| formula | space group | case | method | calculated smallest direct gap [eV] | experimental value |
|---|---|---|---|---|---|
| LiGaSiSe4 | I-4, #82 | - | HSE06 | 3.755 | - |
| SrBrI | P4/nmm | - | SCAN+rVV10 | 4.274 | SrBrI (Pnma): optical gap 5.7 eV (78 K) |
| chalcopyrite LiInTe2 | - | +0.8% biaxial strain in the (110) plane | B1WC | 2.229 | unstrained LiInTe2 (tetragonal, I-42d): band gap 1.5 eV (direct) |
| Ga3AlP4 | P-4m2 | +1.5% biaxial strain in the (001) plane | DD-r2SCANH | 2.167 | - |
| BaSbAuTe3 | P2_1/m, #11 | - | B1WC | 1.121 | - |
| Hf2PtNiGe2 | R3m, #160 | on the lattice of Ti2PtNiGe2 | SCAN+rVV10 | 1.521 | - |
| HfNH | F-43m, #216 | - | SCAN+rVV10 | 2.614 | - |
| SiO2 | Cc, #9 | - | HISS | 8.511 | SiO2 (P42/mnm): optical gap 8.75 eV (single crystal, 290 K, optical absorption threshold) |
| NaPSe2 | R-3m, #166 | on the lattice of NaAsSe2 | rSCAN | 1.215 | - |
| ordered In0.4Al0.6Sb | I-4m2, #119 | - | revPBE0 | 1.958 | - |
| ordered MgZnSn0.5Ge0.5O4 | C2/m, #12 | - | HSE12 | 4.670 | - |
| NaPbTeF | P4/nmm, #129 | at 6 GPa | HSE12s | 2.042 | - |
| CsRbZnS | F-43m, #216 | - | HSE06 | 2.696 | - |
| hexagonal La2O3 | P-3m1, #164 | -0.75% uniaxial strain along [1-100] | PBEsol | 3.858 | La2O3 (C-form, Ia-3): optical gap 5.6 eV (film, onset of strong absorption, UV absorption edge) |
| GaBrCl2 | P1 | on the lattice of InBrCl2 | HSE06+D3 | 3.945 | - |
| CaSb2O6 | C2/m, #12 | - | r2SCAN | 2.689 | - |